Sn3GeTe4 (R3m), under biaxial strain of +2.4% in the (10-10) plane, other dimensions fixed / PBE (remark: doubtful: the gap is so narrow that the bands may be crossed or inverted) / computed bandgap: 0.1 eV
AlWCo6 (P4/mmm) / PBEsol / net magnetization: 0.1 μ_B/atom
Ag5NBr2 (R-3m) / PET-OMat-S (machine-learned potential) / ΔEf: 0.3 eV/atom
TaS2, 2D sheet, isotropic in-plane strain of +1.6% / PBEsol / mean nearest-neighbour distance: 2.472 Å / separation of the outermost nuclei along the surface normal: 3.080 Å / minimum first-shell coordination distance d_min of Ta: 2.472 Å / longest Ta bond length in the first coordination shell: 2.472 Å
h-TiAl2 / PBEsol / mean density of states in a window of roughly ±0.2 eV centred on EF: 0.449 states/eV per atom
GeSc2Se2Te2 (Pmm2) / PBE / ΔEf: -1.0 eV/atom
SrCaAsI (Pmm2), under biaxial strain of +1% in the (001) plane, other dimensions fixed / HSE03 / computed bandgap: 1.1 eV
GeSiO4 (I4_1md) / MACE-MPA-0 (machine-learned potential) / V/N: 9 Å3/atom
Pt2Si (I4/mmm), under biaxial strain of +1% in the (001) plane, other dimensions fixed / PET-OMAD-S (machine-learned potential) (remark: doubtful) / ΔE vs. the undeformed cell: 4.339 meV/atom / mean in-plane stress (negative in compression): 4.466 GPa
Lu2Ga2AlN5 (I4mm) / MACE-MPA-0 (machine-learned potential) / ΔEf: -0.9 eV/atom
BiSbSeTe2 (C2/m), C2/m chemical order, 67% hetero-pairs / PBE+D3(BJ) / total energy with respect to the C2/m configuration with 56% unlike-atom pairs: 0.825 meV/atom
Ru5Cu2Al3 (P2/m), at 20 GPa / PW91 / mean density of states in a window of roughly ±0.2 eV centred on EF: 0.971 states/eV per atom
GeSi7 (R3m) / PBEsol / a-axis lattice constant: 3.863 Å / lattice parameter c: 37.81 Å / D_calc: 2.745 g/cm3 / mean nearest-neighbour distance: 2.356 Å / minimum first-shell coordination distance d_min of Si: 2.348 Å / longest Si bond length in the first coordination shell: 2.400 Å
Sn2GeSiO8 (Cmmm), uniaxial [010] strain of -0.75% / PBEsol / V/N: 10 Å3/atom
Ga2AlAs3 (Imm2), +1.6% uniaxial strain along [010], other dimensions held / GFN1-xTB (tight binding) / ΔE vs. the undeformed cell: 1.789 meV/atom / uniaxial tensile stress (negative in compression): 1.458 GPa
NaVS2 (C2/m) / r2SCAN / net magnetization: 0.0 μ_B/atom
In2PAs (P-4m2) / LDA / elastic stiffness coefficient c44: 40.82 GPa / Poisson's ratio (Hill): 0.295 / Vickers hardness (empirical model): 4.646 GPa / longitudinal wave velocity of the polycrystalline aggregate: 4.438 km s⁻¹ / transverse wave speed cT in a polycrystalline solid: 2.392 km s⁻¹ / Debye temperature from elastic constants: 268.7 K
GeS, 2D sheet, isotropic in-plane strain of +3% / PBEsol / electron affinity χ: 3.4 eV
ReSSe (P3m1), constrained to the WSSe lattice / PBE+D3(BJ) / mean density of states in a window of roughly ±0.4 eV centred on EF: 0.787 states/eV per atom / spin polarization near the Fermi level: 4.09 % / largest on-site spin moment: 0.372 μB
Pd3NiSi8 (Cmmm) / PW91 / V/N: 16 Å3/atom
Nb2TiTaO8 (Pmmm) / PBEsol / ΔEf: -2.8 eV/atom
NbCo (Pm-3m) / LDA / mean density of states in a window of roughly ±0.2 eV centred on EF: 1.686 states/eV per atom / mean carrier speed at the Fermi energy: 3.509 10⁵ m/s / largest on-site spin moment: 0.000 μB
InAl2Sb3 (P3m1) / PBE0@PBE / computed bandgap: 2.1 eV
SnGe (P-3m1) / PBEsol / ΔEf: 0.0 eV/atom
B20 MnSi (P2_13) / LDA (VWN) / net magnetization: 0.4 μ_B/atom; vs experiment: saturation moment per atom 0.2 μB (cubic B20, single crystal, SQUID magnetometry)
layered perovskite K2NiF4 / LDA / net magnetization: 0.0 μ_B/atom
K3TiF7 (P4/mbm) / PBEsol / frequency of the lowest Γ-point optical mode (negative values denote imaginary frequencies): -42.80 cm-1
LaRu2P2 (I4/mmm), under biaxial strain of +2.4% in the (110) plane, other dimensions fixed / PBE / mean density of states in a window of roughly ±0.2 eV centred on EF: 0.576 states/eV per atom / ΔE vs. the undeformed cell: 16.62 meV/atom / mean in-plane stress (negative in compression): 6.128 GPa
Hg3SeTe2 (Imm2) / HSEsol / computed bandgap: 0.0 eV
cubic BaZrO3, under biaxial strain of +3% in the (001) plane, other dimensions fixed / RPBE / ΔE vs. the undeformed cell: 26.41 meV/atom / mean in-plane stress (negative in compression): 8.568 GPa
HfW2Si6 (C222) / optB86b-vdW / V/N: 14 Å3/atom
LaLuScAlO6 (R3) / PBEsol / electron band mass: 0.67 m0